First-principles data

compound  symmetry  case  theory  remark  result  experiment
Sr2HfZrF12  C222  -  HSE06+BSE  -  E$_B$ of the lowest-lying direct exciton 2.504 eV; lowest bright exciton energy 6.804 eV; index of refraction n at a wavelength of 589 nm accounting for electron-hole attraction 1.607  -
Bi$_3$Cd$_4$Cs  P4/mmm, No. 123  -  PET-MAD-S 1.6 (machine-learned potential)  -  volume 34.0 Å³/atom  -
TiZnN$_2$  I$\bar{4}$2d, No. 122  -  MS1  -  formation energy per atom -0.85 eV/atom  -
AlVO3  C2/m  spins 120° spiral  LDA  -  total magnetic moment per atom 0.00 μ_B/atom  -
ordered Zr$_{0.5}$Ti$_{0.5}$NiGe  Pmn2$_1$, No. 31  -  PBEsol  -  formation energy per atom -0.79 eV/atom  -
GaZnMn$_2$  P4/mmm, No. 123  -  r2SCAN  -  total magnetic moment per atom 1.56 μ_B/atom  -
8H-SiC  P6$_3$mc, No. 186  -  HSE06  -  volume 10.3 Å³/atom  volume 10.34 Å³/atom (8-layer polytype, diffraction)
CoB$_2$O$_4$  C2/c, No. 15  spins up-up-down-down  PBEsol  -  maximum spin magnetic moment on a single atom 2.516 Bohr magnetons; energy referenced to the solution from a parallel initial spin alignment 187.9 meV per Co atom  -
Ba2PbS3  P-3m1  -  HSE06  -  electron band mass 0.37 m0  -
wurtzite-stannite HgCu$_2$GeS$_4$  -  -  PBEsol  -  volume 19.5 Å³/atom  HgCu2GeS4 (I-42m): volume 19.84 Å³/atom (diffraction)
W$_5$Ta$_2$  R$\bar{3}$m, No. 166  -  EAM (force field)  -  stiffness matrix element C44 120.4 GPa; Poisson's ratio ν$_H$ in the Hill approximation 0.297; speed of sound (longitudinal, polycrystalline) 4.858 km s⁻¹; polycrystalline transverse sound velocity 2.610 km s⁻¹; Θ$_D$ (elastic) 341.7 K  -
ScRb$_2$SbS$_4$  P2/m, No. 10  -  PBEsol  -  G$_{VRH}$ 28.65 GPa; Young's modulus E in the Hill approximation 71.64 GPa; Poisson's ratio ν$_H$ in the Hill approximation 0.250; speed of sound (longitudinal, polycrystalline) 4.732 km s⁻¹; polycrystalline transverse sound velocity 2.730 km s⁻¹  -
AlMg$_4$Ca$_5$  P4/mmm, No. 123  -  LDA  -  calculated VBM–CBM gap 0.00 eV  -
InLi$_2$AgF$_6$  R3, No. 146  -  G0W0+BSE  -  E$_B$ of the lowest-lying direct exciton 1.631 eV; index of refraction n at a wavelength of 589 nm accounting for electron-hole attraction 1.527  -
Ru$_3$AgNi$_2$Pt$_2$  I4mm, No. 107  -  SevenNet-0 (machine-learned potential)  without LO-TO splitting  highest phonon wavenumber at q = 0 (without LO–TO splitting) 246 cm^-1  -
CdLaPS  R$\bar{3}$m, No. 166  +5.4% shear strain between [0001] and [1-100]  PBEsol  -  electron band mass 0.21 m0  -
anti-K2NiF4-type Sr$_4$Sb$_2$O  -  -  TASK  -  hole effective mass m$_h$* harmonically averaged over directions 0.416 m0  -
SrSc2HfO6  P4/mmm  -  HSEsol  -  calculated E$_g$^dir 2.987 eV  -
TiRu2MoN4  P-3m1  at 12 GPa  r2SCAN  -  volume 9.6 Å³/atom  -
Sc$_2$MgS$_4$  R$\bar{3}$m, No. 166  -  rev-vdW-DF2  -  hole effective mass m$_h$* harmonically averaged over directions 2.167 m0  -
SnNb$_2$Hf  P2$_1$/m, No. 11  -  r2SCAN  -  volume 20.2 Å³/atom  -
ordered Ga$_{0.25}$Al$_{0.75}$P  Pmm2, No. 25  +1.5% biaxial strain in the (100) plane  GFN1-xTB (tight binding)  -  energy relative to the unstrained structure 3.853 meV/atom; mean in-plane stress (negative in compression) 1.951 GPa  -
Mg2HgZnS4  R3m  -  PBEsol  -  hole effective mass m$_h$* harmonically averaged over directions 0.425 m0  -
Li2BaSnO4  I-42m  -  PBEsol+D3(BJ)  doubtful  hole effective mass m$_h$* harmonically averaged over directions 1.226 m0  -
Ir$_2$VTa  P4/mmm, No. 123  P4/mmm order with 0% unlike pairs  r2SCAN  -  volume 14.8 Å³/atom  -
MgCa$_3$C$_4$N$_8$  R$\bar{3}$m, No. 166  -  PBEsol  -  electron band mass 0.60 m0  -
SnInS$_3$  C2/m, No. 12  -  r2SCAN+rVV10  -  calculated E$_g$^dir 1.231 eV  -
Ni$_6$VGe$_6$  P6/mmm, No. 191  on the lattice of HfNi6Ge6  r2SCAN  -  total magnetic moment per atom 0.19 μ_B/atom  -
CrRuCoO$_4$  Imma, No. 74  -  PBE+U  -  calculated E$_g$ sampled on the k-grid (possibly larger than the full-zone gap, set to 0 when less than 0.1 eV) 0.00 eV  -
Ga$_4$HgAs$_4$Se  R3m, No. 160  -  PBEsol  -  volume 23.7 Å³/atom  -
Co$_5$Si$_3$  Cmmm, No. 65  -  LDA  -  electronic DOS in a window of about ±0.2 eV centered on the Fermi energy 0.623 states/eV per atom; maximum spin magnetic moment on a single atom 0.000 Bohr magnetons  -
In6AlAs6P  R3m  -1% biaxial strain in the (0001) plane  HSE06  -  calculated E$_g$^dir 0.781 eV; energy relative to the unstrained structure 2.270 meV/atom; mean in-plane stress (negative in compression) -1.412 GPa  -